Computed values

crystal & symmetry & system & functional & remark & result & expt. \\
\hline
tetragonal AgCo₂ & #140 & in the Co₂Cu lattice & PBEsol & - & N(E) within ~0.2 eV of EF 0.972 states/eV per atom; spin polarization near EF -69.40 %; maximum spin magnetic moment on a single atom 1.589 μ_B & - \\
face-centered cubic gold & - & -0.8% equibiaxial strain in (001) & EAM (force field) & - & volume per atom 16.8 Å³/atom & unstrained Au (Fm-3m): volume = 16.96 Å³/atom (diffraction) \\
monoclinic IrSi₄Ti₃ & #6 & - & PBEsol & - & volume per atom 14.1 Å³/atom & - \\
zinc-blende indium arsenide & #216 & - & PBEsol & - & K0 56 GPa & bulk modulus = 58 GPa (cubic) \\
trigonal AlGaN₂ & #156 & -2% equibiaxial strain in (0001) & PBE & - & strain along the (0001) plane normal 0.967 % & - \\
layered LCO & - & - & PBEsol & doubtful & low-frequency dielectric constant 16.2 & - \\
stannite copper cadmium tin sulfide & #121 & -1.2% equibiaxial strain in (001) & PBE+D3 & - & volume per atom 21.2 Å³/atom & - \\
monoclinic Al₂AsGa₂N₃ & #8 & - & PET-MAD-S 1.6 (machine-learned potential) & - & volume per atom 13.3 Å³/atom & - \\
h-boron nitride & #194 & -2.4% equibiaxial strain in (0001) & LDA (VWN) & doubtful & mh* (harmonic average over directions) 0.888 m_0 & - \\
hexagonal ReSSe & #187 & - & LDA & - & N(E) within ~0.2 eV of EF 0.867 states/eV per atom & - \\
cubic lithium bismuthide & - & uniaxial [111] strain of -0.75% & LDA (VWN) & - & theoretical E_gap 0.42 eV & unstrained Li3Bi (Fm-3m): band gap = 0.7 eV (thermal gap) \\
In7P4As3 & Cm & +2.4% biaxial strain in the (001) plane, other dimensions held & PET-MAD-S 1.6 (machine-learned potential) & - & strain-induced change in total energy 13.06 meV/atom; direction-averaged in-plane stress σip (positive for tension) 3.125 GPa & - \\